MgCu2O3 (Pmmn), -1% uniaxial strain along [100] by optPBE-vdW → V/N 10 A^3/atom [lab value: unstrained MgCu2O3 (Pmmn): volume 9.94 Å³/atom (diffraction)]
TiNb6Al (Amm2) by DFT-r2SCAN → V/N 18 A^3/atom